Relaxed structures from a DFT study of Li on Zr's site in Pb2ZrTiO6 (R3m)

They can include metastable forms and reference structures, such as a clean host or a free molecule. Learned potentials proposed many of the starting structures, and made any amorphous part.

A periodic cell (LiO78Pb26Ti13Zr12, charge -3), relaxed in r2SCAN:
130
Lattice="11.4679 -3.3105 4.7477 8.6009 1.6552 -9.4954 2.867 8.2762 9.4954" pbc="T T T"
O 9.954 2.442 -7.627
Ti 8.608 1.658 -6.247
O 7.169 0.819 -5.331
O 10.038 0.82 -5.326
O 12.888 0.829 -5.307
O 15.784 0.853 -5.301
O 8.603 3.307 -5.328
Pb 11.482 3.292 -4.775
Zr 11.473 -0.014 -3.865
Zr 17.209 -0.013 -3.906
Zr 8.601 4.941 -3.862
O 12.993 -0.893 -2.874
O 15.683 -0.866 -2.877
O 18.716 -0.894 -2.874
O 11.484 1.744 -2.871
O 17.204 1.744 -2.874
O 5.719 1.75 -2.881
O 7.058 4.095 -2.868
O 10.133 4.081 -2.873
O 12.83 4.072 -2.898
Pb 14.367 1.646 -2.435
Pb 11.448 6.67 -2.437
Pb 8.622 1.646 -2.218
Ti 14.322 -1.647 -1.497
Ti 5.713 3.342 -1.518
Ti 11.494 3.322 -1.509
Ti 17.208 3.306 -1.498
O 8.576 -0.075 -0.551
O 2.817 0 -0.574
O 14.354 -0.004 -0.578
O 4.277 2.47 -0.585
O 7.086 2.492 -0.554
O 12.931 2.481 -0.585
O 15.78 2.457 -0.578
O 18.651 2.488 -0.574
O 11.488 4.976 -0.573
O 17.187 4.954 -0.574
O 12.906 7.448 -0.579
O 10.07 7.465 -0.584
O 10.099 2.516 -0.547
Pb 17.172 -0.005 -0.031
Pb 11.272 0.118 0.002
Pb 6.018 0.193 -0.046
Pb 8.622 4.724 -0.008
Pb 14.368 5.024 -0.017
Zr 2.912 1.647 0.887
Li 8.626 1.67 0.923
Zr 14.304 1.683 0.883
Zr 11.461 6.601 0.878
O 15.81 0.735 1.849
O 11.484 -1.56 1.88
O 4.4 0.786 1.9
O 7.089 0.782 1.924
O 10.131 0.766 1.923
O 12.817 0.779 1.879
O 2.845 3.421 1.864
O 8.612 3.415 1.914
O 14.382 3.431 1.873
O 20.097 3.38 1.86
O 7.243 5.72 1.889
O 9.949 5.742 1.878
O 18.697 5.666 1.861
O 13.03 5.797 1.87
O 15.717 5.769 1.858
O 11.477 8.372 1.865
Pb 8.595 -1.157 2.165
Pb 6.166 3.083 2.175
Pb 11.047 3.071 2.172
Pb 14.326 -1.603 2.312
Pb 17.228 3.437 2.301
Pb 14.345 8.23 2.316
Pb 8.602 8.311 2.302
Ti 5.728 -0.001 3.244
Ti 14.296 4.936 3.249
Ti 8.605 4.981 3.248
Ti 11.475 -0.008 3.258
Ti 20.086 5.004 3.26
O 10.046 -0.834 4.192
O 12.92 -0.828 4.178
O 11.454 1.648 4.187
O 5.752 1.654 4.189
O 17.157 1.656 4.184
O 7.195 4.114 4.19
O 10.032 4.132 4.175
O 18.626 4.133 4.16
O 4.277 4.176 4.232
O 15.8 4.178 4.161
O 8.601 6.635 4.172
O 14.337 6.641 4.162
O 12.963 4.157 4.254
O 20.048 6.56 4.25
Pb 8.587 1.657 4.749
Pb 14.33 1.662 4.727
Pb 5.699 6.623 4.72
Pb 11.472 6.631 4.719
Pb 17.221 6.59 4.707
Zr 5.725 3.321 5.591
Zr 11.47 3.313 5.591
Zr 17.232 3.284 5.612
Zr 8.601 8.276 5.624
O 7.248 2.429 6.624
O 9.943 2.435 6.618
O 12.947 2.41 6.619
O 15.628 2.514 6.606
O 5.769 5.06 6.614
O 11.467 5.064 6.597
O 17.23 5.058 6.602
O 4.363 7.362 6.604
O 7.066 7.408 6.615
O 10.102 7.383 6.621
O 12.802 7.406 6.618
Pb 14.381 4.876 7.05
Pb 11.504 0.027 7.06
Pb 8.567 4.948 7.065
Ti 14.377 1.616 7.994
Ti 5.746 6.641 8.002
Ti 11.479 6.584 7.978
O 12.901 0.803 8.915
O 14.32 3.309 8.91
O 15.798 5.734 8.916
O 7.157 5.76 8.918
O 10.037 5.753 8.907
O 12.91 5.779 8.921
O 18.652 5.806 8.909
Pb 11.483 3.28 9.477
Pb 2.896 8.271 9.47
Zr 8.637 5.02 10.376
Zr 14.313 4.985 10.37
O 12.827 4.049 11.365
O 8.63 6.718 11.411

A periodic cell (LiO78Pb26Ti13Zr12, charge -1), relaxed in r2SCAN:
130
Lattice="11.4679 -3.3105 4.7477 8.6009 1.6552 -9.4954 2.867 8.2762 9.4954" pbc="T T T"
O 9.936 2.396 -7.631
Ti 8.628 1.653 -6.231
O 8.614 3.328 -5.361
O 15.696 0.737 -5.272
O 9.989 0.792 -5.28
O 12.863 0.804 -5.342
O 7.14 0.871 -5.324
Pb 11.565 3.328 -4.791
Zr 11.508 0.031 -3.887
Zr 17.22 0.112 -3.913
Zr 8.607 4.926 -3.883
O 13.032 -0.9 -2.896
O 15.756 -0.939 -2.872
O 18.687 -0.905 -2.895
O 5.659 1.763 -2.863
O 11.577 1.759 -2.89
O 10.153 4.078 -2.883
O 12.869 4.12 -2.925
O 17.203 1.734 -2.767
O 7.089 4.08 -2.845
Pb 11.467 6.718 -2.462
Pb 14.351 1.778 -2.443
Pb 8.59 1.711 -2.25
Ti 14.317 -1.616 -1.488
Ti 5.748 3.327 -1.488
Ti 17.21 3.314 -1.528
Ti 11.486 3.365 -1.522
O 8.656 -0.068 -0.569
O 2.867 -0.009 -0.561
O 14.392 0.031 -0.593
O 7.084 2.443 -0.553
O 4.26 2.476 -0.571
O 10.156 2.455 -0.618
O 12.971 2.53 -0.595
O 18.687 2.521 -0.564
O 11.512 4.99 -0.587
O 17.261 4.984 -0.571
O 9.999 7.329 -0.559
O 12.866 7.484 -0.574
O 15.797 2.523 -0.528
Pb 8.63 5.197 -0.248
Pb 11.202 0.265 -0.133
Pb 5.872 0.145 -0.01
Pb 17.137 0.055 -0.048
Pb 14.382 4.942 -0.036
Li 8.372 1.581 0.701
Zr 2.87 1.647 0.881
Zr 14.288 1.651 0.884
Zr 11.492 6.613 0.882
O 11.263 -1.431 1.84
O 7.289 5.497 1.811
O 9.95 5.507 1.813
O 7.065 0.637 1.934
O 4.375 0.8 1.903
O 9.974 0.795 1.903
O 12.737 0.829 1.875
O 15.821 0.769 1.855
O 2.849 3.409 1.859
O 14.409 3.403 1.894
O 20.122 3.36 1.856
O 13.004 5.743 1.885
O 15.706 5.728 1.866
O 18.711 5.677 1.915
O 11.403 8.344 1.882
Pb 8.553 -1.263 2.169
O 9.419 2.143 2.169
Pb 11.446 3.364 2.225
Pb 8.591 8.629 2.204
Pb 14.487 -1.696 2.296
Pb 17.142 3.341 2.294
Pb 5.686 3.403 2.254
Pb 14.48 8.264 2.284
Ti 5.765 0.064 3.223
Ti 20.08 5.038 3.227
Ti 11.537 -0.005 3.266
Ti 14.348 4.966 3.263
Ti 8.624 5.133 3.269
O 7.284 3.981 4.053
O 4.35 4.138 4.125
O 10.014 4.104 4.126
O 12.865 -0.871 4.189
O 9.992 -0.771 4.177
O 5.707 1.637 4.226
O 17.138 1.646 4.177
O 11.447 1.65 4.179
O 18.713 3.99 4.186
O 15.818 4.137 4.199
O 12.951 4.161 4.22
O 8.59 6.62 4.228
O 14.356 6.621 4.168
O 20.072 6.519 4.29
Pb 8.681 1.828 4.509
Pb 14.404 1.679 4.716
Pb 11.55 6.688 4.729
Pb 17.257 6.732 4.689
Pb 5.613 6.77 4.719
Zr 11.488 3.312 5.594
Zr 17.253 3.332 5.629
Zr 5.787 3.359 5.596
Zr 8.619 8.317 5.62
O 15.743 2.381 6.607
O 9.977 2.455 6.631
O 13.023 2.478 6.636
O 5.735 5.126 6.567
O 11.427 5.069 6.582
O 12.884 7.336 6.619
O 10.15 7.439 6.617
O 4.349 7.472 6.61
O 7.058 7.481 6.633
O 7.243 2.497 6.695
O 17.269 5.018 6.669
Pb 11.474 0.031 7.064
Pb 8.634 4.921 7.076
Pb 14.305 5.032 7.051
Ti 14.338 1.692 7.998
Ti 5.762 6.628 7.999
Ti 11.451 6.614 7.978
O 12.922 0.843 8.92
O 7.141 5.744 8.91
O 12.89 5.718 8.888
O 10.021 5.805 8.93
O 15.776 5.793 8.94
O 14.393 3.307 8.953
O 18.633 5.836 8.952
Pb 11.456 3.229 9.461
Pb 2.882 8.266 9.48
Zr 8.63 4.975 10.377
Zr 14.274 5.079 10.392
O 12.853 4.038 11.414
O 8.492 6.675 11.393

A periodic cell (LiO78Pb26Ti13Zr12, charge -2, atomic moments summing to 0.9 μB), relaxed in r2SCAN:
130
Lattice="11.4679 -3.3105 4.7477 8.6009 1.6552 -9.4954 2.867 8.2762 9.4954" pbc="T T T"
O 9.951 2.444 -7.626
Ti 8.606 1.658 -6.246
O 7.169 0.814 -5.331
O 10.039 0.821 -5.327
O 12.891 0.822 -5.308
O 15.787 0.856 -5.301
O 8.597 3.307 -5.327
Pb 11.48 3.292 -4.773
Zr 11.473 -0.016 -3.863
Zr 17.208 -0.015 -3.906
Zr 8.598 4.939 -3.86
O 12.991 -0.9 -2.874
O 15.682 -0.864 -2.876
O 18.712 -0.903 -2.874
O 11.486 1.743 -2.87
O 17.207 1.743 -2.872
O 5.716 1.751 -2.881
O 7.053 4.095 -2.866
O 10.128 4.072 -2.872
O 12.824 4.074 -2.897
Pb 14.373 1.647 -2.431
Pb 11.451 6.671 -2.433
Pb 8.626 1.646 -2.21
Ti 14.32 -1.649 -1.495
Ti 5.707 3.344 -1.519
Ti 11.493 3.319 -1.507
Ti 17.205 3.305 -1.495
O 2.809 0.001 -0.576
O 14.351 -0.003 -0.577
O 4.276 2.467 -0.586
O 7.087 2.492 -0.553
O 12.932 2.481 -0.584
O 15.781 2.451 -0.576
O 18.652 2.49 -0.571
O 11.48 4.974 -0.573
O 17.178 4.954 -0.572
O 12.906 7.443 -0.578
O 10.074 7.47 -0.582
O 8.569 -0.074 -0.548
O 10.099 2.511 -0.547
Pb 17.174 -0.004 -0.031
Pb 11.275 0.113 0.005
Pb 6.028 0.196 -0.043
Pb 8.624 4.724 -0.006
Pb 14.371 5.026 -0.012
Zr 2.911 1.645 0.889
Li 8.628 1.665 0.919
Zr 14.3 1.682 0.884
Zr 11.456 6.598 0.879
O 11.486 -1.56 1.882
O 15.807 0.73 1.851
O 4.4 0.78 1.9
O 7.089 0.784 1.928
O 10.13 0.765 1.922
O 12.814 0.779 1.882
O 2.847 3.42 1.867
O 8.617 3.41 1.913
O 14.383 3.431 1.874
O 20.103 3.378 1.863
O 7.24 5.71 1.89
O 9.944 5.743 1.88
O 18.696 5.658 1.86
O 13.028 5.794 1.871
O 15.712 5.773 1.861
O 11.483 8.37 1.865
Pb 8.591 -1.153 2.172
Pb 6.176 3.079 2.18
Pb 11.044 3.065 2.18
Pb 14.332 -1.604 2.315
Pb 17.23 3.441 2.303
Pb 14.34 8.228 2.32
Pb 8.603 8.321 2.303
Ti 5.724 -0.002 3.246
Ti 11.476 -0.013 3.261
Ti 14.292 4.935 3.252
Ti 8.604 4.984 3.251
Ti 20.085 5.001 3.261
O 10.046 -0.836 4.192
O 12.92 -0.826 4.181
O 11.447 1.648 4.187
O 5.745 1.654 4.188
O 17.15 1.658 4.181
O 7.199 4.108 4.19
O 10.035 4.135 4.176
O 18.627 4.13 4.163
O 4.279 4.183 4.234
O 15.802 4.183 4.162
O 8.595 6.634 4.173
O 14.327 6.642 4.163
O 20.042 6.563 4.247
O 12.965 4.151 4.259
Pb 14.328 1.666 4.734
Pb 5.695 6.622 4.724
Pb 11.476 6.638 4.722
Pb 17.224 6.589 4.708
Pb 8.588 1.659 4.756
Zr 5.722 3.319 5.592
Zr 11.468 3.312 5.594
Zr 17.231 3.283 5.613
Zr 8.596 8.276 5.625
O 7.243 2.422 6.625
O 9.938 2.439 6.622
O 12.94 2.401 6.622
O 15.622 2.521 6.606
O 5.774 5.058 6.616
O 11.472 5.066 6.6
O 17.235 5.057 6.603
O 4.357 7.35 6.605
O 7.06 7.41 6.616
O 10.097 7.377 6.621
O 12.797 7.412 6.622
Pb 14.387 4.872 7.05
Pb 11.507 0.033 7.065
Pb 8.565 4.947 7.069
Ti 14.374 1.615 7.996
Ti 5.744 6.64 8.003
Ti 11.477 6.579 7.979
O 12.903 0.798 8.919
O 14.311 3.311 8.91
O 10.037 5.748 8.906
O 15.8 5.728 8.919
O 7.158 5.762 8.919
O 12.911 5.783 8.922
O 18.655 5.807 8.908
Pb 11.485 3.278 9.482
Pb 2.9 8.267 9.473
Zr 8.634 5.017 10.378
Zr 14.311 4.982 10.372
O 12.823 4.05 11.366
O 8.643 6.718 11.411

A periodic cell (LiO78Pb26Ti13Zr12, charge -3), relaxed in r2SCAN:
130
Lattice="11.4679 -3.3105 4.7477 8.6009 1.6552 -9.4954 2.867 8.2762 9.4954" pbc="T T T"
O 9.947 2.464 -7.625
Ti 8.58 1.634 -6.241
O 7.179 0.81 -5.308
O 10.047 0.823 -5.333
O 12.891 0.837 -5.292
O 15.784 0.858 -5.3
O 8.617 3.305 -5.323
Pb 11.459 3.242 -4.775
Zr 11.457 -0.038 -3.861
Zr 17.201 -0.033 -3.896
Zr 8.596 4.939 -3.862
O 12.974 -0.92 -2.862
O 15.668 -0.866 -2.873
O 18.723 -0.875 -2.858
O 11.462 1.728 -2.877
O 17.183 1.739 -2.87
O 5.69 1.756 -2.874
O 12.833 4.042 -2.887
O 7.054 4.092 -2.869
O 10.125 4.078 -2.862
Pb 14.37 1.676 -2.439
Pb 11.437 6.718 -2.448
Pb 8.609 1.644 -2.222
Ti 14.302 -1.638 -1.498
Ti 5.711 3.341 -1.519
Ti 11.493 3.339 -1.516
Ti 17.211 3.305 -1.498
O 8.583 -0.074 -0.556
O 2.815 0.01 -0.577
O 14.357 -0.014 -0.559
O 4.265 2.497 -0.579
O 7.09 2.515 -0.554
O 12.911 2.462 -0.583
O 15.763 2.463 -0.58
O 18.62 2.465 -0.557
O 11.486 4.966 -0.559
O 17.183 4.955 -0.567
O 10.057 7.467 -0.575
O 12.896 7.463 -0.581
O 10.098 2.501 -0.545
Pb 17.144 0.021 -0.034
Pb 6.003 0.158 -0.024
Pb 11.218 0.182 -0.025
Pb 8.624 4.693 -0.011
Pb 14.383 5.033 -0.024
Zr 2.906 1.644 0.884
Li 8.619 1.669 0.946
Zr 14.289 1.684 0.881
Zr 11.445 6.604 0.87
O 15.814 0.769 1.848
O 11.487 -1.566 1.914
O 4.405 0.804 1.902
O 7.09 0.79 1.919
O 10.124 0.765 1.925
O 12.808 0.797 1.897
O 2.817 3.425 1.87
O 8.601 3.424 1.924
O 14.359 3.44 1.871
O 20.08 3.38 1.869
O 9.972 5.735 1.897
O 18.717 5.687 1.861
O 7.27 5.771 1.887
O 13.045 5.829 1.861
O 15.732 5.751 1.868
O 11.499 8.38 1.865
Pb 8.593 -1.161 2.179
Pb 6.147 3.034 2.172
Pb 11.073 3.096 2.203
Pb 14.309 -1.608 2.319
Pb 17.21 3.423 2.296
Pb 8.512 8.236 2.295
Pb 14.292 8.208 2.308
Ti 14.282 4.931 3.245
Ti 5.715 -0.022 3.258
Ti 11.465 -0.007 3.253
Ti 8.585 4.964 3.253
Ti 20.07 5.007 3.256
O 10.034 -0.817 4.206
O 12.914 -0.811 4.189
O 5.758 1.654 4.189
O 11.447 1.658 4.195
O 17.161 1.665 4.179
O 7.173 4.132 4.196
O 10.018 4.143 4.199
O 12.923 4.17 4.229
O 15.774 4.17 4.178
O 18.605 4.16 4.158
O 8.604 6.637 4.175
O 14.347 6.638 4.16
O 20.057 6.57 4.245
O 4.25 4.163 4.252
Pb 8.576 1.627 4.748
Pb 14.317 1.65 4.73
Pb 5.678 6.632 4.715
Pb 11.418 6.612 4.713
Pb 17.2 6.559 4.708
Zr 5.712 3.32 5.593
Zr 11.457 3.3 5.601
Zr 17.216 3.265 5.61
Zr 8.585 8.287 5.625
O 7.233 2.423 6.624
O 9.935 2.431 6.635
O 12.969 2.454 6.619
O 15.642 2.495 6.628
O 17.248 5.048 6.599
O 5.746 5.055 6.628
O 11.447 5.058 6.606
O 4.358 7.366 6.603
O 7.057 7.4 6.619
O 10.084 7.375 6.619
O 12.789 7.392 6.621
Pb 14.348 4.842 7.049
Pb 11.511 -0.043 7.061
Pb 8.564 4.953 7.067
Ti 14.368 1.606 7.999
Ti 5.742 6.638 8
Ti 11.471 6.581 7.976
O 12.87 0.828 8.918
O 14.312 3.302 8.923
O 15.798 5.719 8.922
O 7.144 5.76 8.929
O 10.018 5.769 8.906
O 12.893 5.768 8.928
O 18.642 5.786 8.904
Pb 11.504 3.263 9.47
Pb 2.892 8.27 9.47
Zr 8.64 5.009 10.378
Zr 14.31 5.01 10.368
O 12.845 4.025 11.364
O 8.635 6.729 11.401

A periodic cell (LiO36Pb12Ti6Zr5, charge -3), relaxed in r2SCAN with forces of up to 0.28 eV/Å left:
60
Lattice="5.7339 -6.621 -4.7477 -2.867 8.2762 -4.7477 5.7339 6.621 4.7477" pbc="T T T"
O 3.029 0.055 -7.596
O 4.339 2.371 -7.484
Ti 2.798 1.663 -6.242
Pb 5.489 3.498 -5.631
O 4.333 0.774 -5.286
O 1.472 5.738 -5.266
O 4.363 5.675 -5.298
O 7.13 5.686 -5.29
O 2.955 3.215 -5.185
O 5.824 -1.771 -5.134
Zr 5.689 0.072 -3.951
Zr 8.506 5.024 -4.003
Zr 2.826 4.973 -3.907
O 3.036 -3.213 -2.852
O 7.275 -0.932 -2.841
O 3.027 6.699 -2.828
O 7.335 9.061 -2.827
O 4.41 -0.883 -2.68
O 5.903 1.696 -2.721
O 1.486 4.045 -2.724
O 7.304 4.06 -2.662
O 4.428 4.161 -2.742
Pb -0.259 6.948 -2.73
O 4.422 9.03 -2.663
O 1.627 9.086 -2.735
Pb 5.523 -3.05 -2.563
Pb 8.37 1.853 -2.588
Pb 5.465 6.784 -2.607
Pb 2.574 1.712 -2.449
Ti 2.78 -1.667 -1.561
Ti 5.659 3.344 -1.632
Ti -0.072 3.374 -1.554
Ti 8.566 -1.569 -1.528
Ti 2.801 8.247 -1.5
O 1.43 2.433 -0.56
O 10.139 2.391 -0.528
O 4.472 2.471 -0.452
O 7.285 2.504 -0.495
O 7.247 7.343 -0.529
O 1.532 7.391 -0.464
O 4.393 7.392 -0.538
O 4.428 12.315 -0.476
O 2.932 -0.119 -0.449
O 8.613 -0.093 -0.42
O 5.899 4.872 -0.409
O 3.029 9.796 -0.359
Pb 8.301 4.95 -0.314
Pb 5.289 0.179 -0.232
Pb 5.481 9.958 -0.204
Pb 2.585 4.636 -0.076
Pb 0.166 0.377 -0.027
Li 2.766 1.673 0.788
Zr 8.573 1.658 0.84
Zr 5.65 6.585 0.857
Pb 5.272 3.196 1.886
O 7.339 5.803 1.929
O 5.873 8.327 1.89
O 4.43 10.689 1.908
O 2.954 3.317 1.952
O 4.289 5.66 1.982

A periodic cell (LiO78Pb26Ti13Zr12, charge -3), relaxed in r2SCAN:
130
Lattice="11.4679 -3.3105 4.7477 8.6009 1.6552 -9.4954 2.867 8.2762 9.4954" pbc="T T T"
O 9.998 2.371 -7.547
Ti 8.55 1.692 -6.232
O 7.17 0.77 -5.321
O 10.002 0.75 -5.296
O 12.9 0.832 -5.275
O 15.742 0.76 -5.272
O 8.624 3.258 -5.251
Pb 11.381 3.443 -4.834
Zr 11.429 0.016 -3.888
Zr 17.165 0.095 -3.904
Zr 8.546 4.976 -3.843
O 15.765 -0.966 -2.854
O 13.029 -0.858 -2.867
O 18.712 -0.933 -2.859
O 12.877 3.994 -2.885
O 10.16 4.082 -2.861
O 5.785 1.726 -2.802
O 11.522 1.704 -2.816
O 7.12 4.059 -2.797
O 17.29 1.666 -2.694
Pb 14.143 1.742 -2.489
Pb 11.302 6.827 -2.501
Pb 8.472 1.707 -2.291
Ti 17.108 3.373 -1.579
Ti 14.258 -1.623 -1.487
Ti 5.657 3.342 -1.523
Ti 11.432 3.364 -1.527
O 8.649 -0.064 -0.555
O 12.929 2.465 -0.567
O 12.908 7.424 -0.571
O 10.057 7.457 -0.555
O 2.856 -0.046 -0.521
O 14.417 -0.013 -0.548
O 15.83 2.445 -0.494
O 18.661 2.443 -0.485
O 4.304 2.461 -0.545
O 7.127 2.494 -0.528
O 10.108 2.485 -0.534
O 11.539 4.924 -0.505
O 17.29 4.93 -0.491
Pb 11.064 0.221 -0.088
Pb 17.094 0.215 -0.13
Pb 5.946 0.309 0.013
Pb 8.393 4.605 -0.01
Pb 14.253 5.046 -0.037
Zr 2.811 1.633 0.868
Li 8.513 1.678 0.861
Zr 14.261 1.684 0.87
Zr 11.37 6.601 0.852
O 4.448 0.836 1.891
O 15.858 0.779 1.869
O 2.93 3.386 1.88
O 14.379 3.409 1.903
O 20.123 3.401 1.901
O 7.235 5.677 1.889
O 15.755 5.684 1.903
O 18.735 5.75 1.876
O 13.035 5.82 1.884
O 11.547 8.333 1.88
O 11.513 -1.582 1.951
O 7.208 0.691 2.017
O 12.922 0.703 1.975
O 10.18 0.816 1.995
O 8.698 3.33 1.992
O 9.989 5.676 1.95
Pb 11.039 3.242 2.108
Pb 8.399 -1.363 2.176
Pb 5.455 3.487 2.183
Pb 17.033 3.466 2.243
Pb 8.464 8.512 2.237
Pb 14.152 -1.511 2.268
Pb 14.066 8.251 2.254
Ti 5.632 0.012 3.228
Ti 11.41 0.015 3.244
Ti 8.535 5.046 3.226
Ti 14.252 4.962 3.266
Ti 20.012 5.009 3.255
Pb 8.312 1.819 3.877
O 10.067 -0.856 4.249
O 12.927 -0.877 4.212
O 5.821 1.608 4.229
O 17.229 1.622 4.238
O 4.28 4.063 4.185
O 7.2 4.068 4.195
O 10.028 4.105 4.212
O 15.767 4.117 4.194
O 18.616 4.173 4.193
O 14.372 6.6 4.206
O 11.59 1.603 4.283
O 12.968 4.137 4.287
O 8.616 6.568 4.263
O 20.122 6.564 4.266
Pb 14.158 1.69 4.664
Pb 22.805 6.643 4.686
Pb 5.642 6.723 4.689
Pb 11.372 6.663 4.68
Pb 17.175 6.674 4.703
Zr 5.724 3.322 5.592
Zr 11.347 3.299 5.575
Zr 17.177 3.343 5.594
Zr 8.561 8.34 5.618
O 13.018 2.456 6.649
O 5.789 5.049 6.604
O 11.537 5.027 6.636
O 17.246 5.047 6.646
O 7.128 7.336 6.65
O 12.873 7.312 6.645
O 4.385 7.383 6.611
O 10.139 7.392 6.614
O 15.758 2.368 6.675
O 7.236 2.47 6.736
O 10.078 2.353 6.79
Pb 11.226 0.152 7.019
Pb 14.085 5.012 6.969
Pb 8.375 5.082 6.986
Ti 14.257 1.7 7.989
Ti 11.396 6.611 7.971
Ti 5.68 6.665 7.999
O 7.129 5.703 8.926
O 10.031 5.785 8.937
O 12.891 5.762 8.934
O 18.629 5.761 8.941
O 12.942 0.783 8.967
O 14.382 3.278 8.973
O 15.812 5.761 8.976
Pb 11.279 3.283 9.418
Zr 8.557 5.022 10.357
Zr 14.267 5.032 10.357
O 12.9 4.017 11.423
O 8.668 6.716 11.415

A periodic cell (LiO36Pb12Ti6Zr5, charge -1), relaxed in r2SCAN with forces of up to 0.21 eV/Å left:
60
Lattice="5.7339 -6.621 -4.7477 -2.867 8.2762 -4.7477 5.7339 6.621 4.7477" pbc="T T T"
O 4.175 2.262 -7.563
Ti 2.924 1.697 -6.237
O 5.83 -1.649 -5.291
O 2.932 3.355 -5.276
O 7.058 5.648 -5.332
O 1.425 5.732 -5.28
O 4.238 0.788 -5.221
O 4.239 5.931 -5.23
Pb 2.999 -1.645 -4.786
Pb 0.097 3.242 -4.818
Pb 5.693 3.281 -4.725
Zr 8.665 5.034 -3.983
Zr 5.812 0.025 -3.859
Zr 2.863 5.01 -3.811
O 7.182 3.918 -2.984
O 7.42 -0.79 -2.88
O 1.709 -0.687 -2.904
O 1.36 4.002 -2.896
O 4.24 8.968 -2.886
O 1.47 9.123 -2.875
O 7.248 9.131 -2.855
O 4.408 -0.998 -2.848
O 4.406 4.167 -2.752
O 8.381 6.636 -2.789
O 2.673 6.749 -2.78
O 5.61 1.725 -2.736
Pb 0.042 7.06 -2.552
Pb 1.937 11.242 -2.56
Pb 8.696 1.867 -2.498
Pb 5.95 6.734 -2.505
Pb 5.782 -3.351 -2.436
Pb 2.731 1.522 -2.389
Ti 2.88 -1.702 -1.488
Ti 0.022 3.38 -1.509
Ti 5.853 3.402 -1.509
Ti 2.943 8.225 -1.528
Ti 8.48 -1.587 -1.447
O 2.899 10.103 -0.835
O 6.064 5.083 -0.699
O 3.045 0.006 -0.603
O 8.801 -0.002 -0.568
O 1.403 2.471 -0.586
O 7.284 2.5 -0.629
O 10.069 2.532 -0.532
O 7.073 7.627 -0.537
O 1.365 7.689 -0.511
O 4.229 7.459 -0.447
O 4.347 12.61 -0.423
Pb 0.083 0.232 -0.054
Pb 5.415 0.198 -0.14
O 4.634 2.777 -0.122
Pb 2.788 4.601 -0.055
Zr 5.779 6.539 0.841
Li 2.609 1.564 0.858
Zr 8.542 1.686 0.876
O 4.524 5.203 1.803
O 4.324 10.603 1.827
O 8.537 3.431 1.891
O 5.703 8.256 1.918
O 2.674 3.338 1.952

A periodic cell (LiO36Pb12Ti6Zr5, charge -1), relaxed in r2SCAN with forces of up to 0.14 eV/Å left:
60
Lattice="5.7339 -6.621 -4.7477 -2.867 8.2762 -4.7477 5.7339 6.621 4.7477" pbc="T T T"
O 4.194 2.348 -7.506
Ti 2.821 1.666 -6.252
O 7.088 5.585 -5.469
O 4.395 5.521 -5.389
O 2.776 3.251 -5.256
O 1.49 5.809 -5.315
O 5.559 -1.728 -5.194
O 4.268 0.788 -5.215
Pb 5.604 3.44 -4.914
Pb 2.977 -1.547 -4.845
Pb 2.642 8.348 -4.689
Zr 2.794 4.916 -3.861
Zr 8.55 5.054 -3.94
Zr 5.75 0.011 -3.821
O 7.194 -1.188 -2.856
O 4.288 3.952 -2.854
O 7.018 4.052 -2.908
O 2.973 6.639 -2.852
O 4.163 -0.887 -2.846
O 1.241 4.083 -2.849
O 8.571 6.637 -2.777
O 7.181 9.003 -2.788
O 4.187 9.057 -2.821
O 1.45 8.859 -2.74
O 5.622 1.621 -2.615
Pb 8.789 1.865 -2.56
Pb 5.644 -3.283 -2.47
Pb -0.109 6.972 -2.5
Pb 5.598 6.75 -2.44
Pb 2.884 1.657 -2.286
Ti 5.865 3.331 -1.589
Ti 2.851 -1.676 -1.497
Ti 8.554 -1.529 -1.473
Ti -0.016 3.369 -1.484
Ti 2.779 8.306 -1.48
O 1.286 2.414 -0.593
O 9.988 2.392 -0.565
O 5.562 4.9 -0.56
O 2.813 -0.09 -0.514
O 8.489 -0.093 -0.454
O 7.166 2.556 -0.497
O 7.14 7.343 -0.504
O 4.283 7.387 -0.547
O 2.882 9.845 -0.47
O 4.361 12.322 -0.461
O 4.321 2.377 -0.437
O 1.439 7.378 -0.434
Pb 2.927 5.036 -0.217
Pb 5.617 9.931 -0.063
Pb 0.276 0.29 -0.05
O 3.739 3.048 0.743
Li 2.859 1.381 0.92
Zr 8.586 1.663 0.884
Zr 5.728 6.575 0.865
O 8.686 3.362 1.934
O 4.127 5.603 1.875
O 5.569 8.304 1.873
O 4.198 10.586 1.903
O 7.153 5.633 1.957
Pb 5.72 3.345 2.16

A periodic cell (LiO36Pb12Ti6Zr5, charge -1), relaxed in r2SCAN with forces of up to 0.21 eV/Å left:
60
Lattice="5.7339 -6.621 -4.7477 -2.867 8.2762 -4.7477 5.7339 6.621 4.7477" pbc="T T T"
O 3.104 0.254 -7.904
O 4.266 2.573 -7.441
Ti 2.823 1.673 -6.173
O 4.29 0.823 -5.332
O 4.321 5.65 -5.255
O 7.183 5.822 -5.303
O 2.669 3.228 -5.19
O 1.368 5.947 -5.178
O 5.48 -1.854 -5.112
Pb 5.738 3.359 -4.778
Zr 5.648 -0.044 -3.882
Zr 2.773 4.927 -3.877
Zr 8.614 4.993 -3.922
O 3.075 -3.226 -2.954
O 5.851 1.754 -2.878
O 4.327 4.032 -2.873
O 7.032 4.271 -2.877
O 7.302 8.989 -2.904
O 7.102 -0.965 -2.841
O 3.054 6.685 -2.848
O 1.527 8.901 -2.819
O 4.21 9.209 -2.791
O 4.061 -0.688 -2.748
O 1.327 4.167 -2.653
Pb -0.073 7.089 -2.653
Pb 6.134 -3.327 -2.55
Pb 8.573 1.489 -2.489
Pb 5.584 6.472 -2.49
Pb 2.771 11.394 -2.506
Pb 2.809 1.585 -2.224
Ti 2.827 -1.839 -1.577
Ti -0.023 3.394 -1.58
Ti 8.627 -1.701 -1.477
Ti 5.703 3.247 -1.509
Ti 2.76 8.21 -1.48
O 4.348 12.041 -0.691
O 2.269 -0.188 -0.565
O 10.228 1.971 -0.632
O 5.526 4.95 -0.59
O 7.216 7.258 -0.628
O 8.314 -0.039 -0.525
O 4.399 2.381 -0.544
O 1.345 2.452 -0.466
O 7.264 2.625 -0.545
O 1.444 7.295 -0.529
O 4.354 7.561 -0.525
O 2.714 9.859 -0.493
Pb 5.577 9.737 -0.156
Pb 8.521 4.957 -0.093
Pb 5.675 -0.014 -0.016
Pb 2.868 4.724 -0.004
Pb 0.348 0.533 0.218
Zr 8.596 1.598 0.837
Zr 5.703 6.551 0.87
Li 3.057 1.783 1.093
O 7.114 5.465 1.787
O 5.928 8.321 1.812
O 2.862 3.485 1.942
O 4.101 5.9 1.942
O 4.276 10.535 1.934
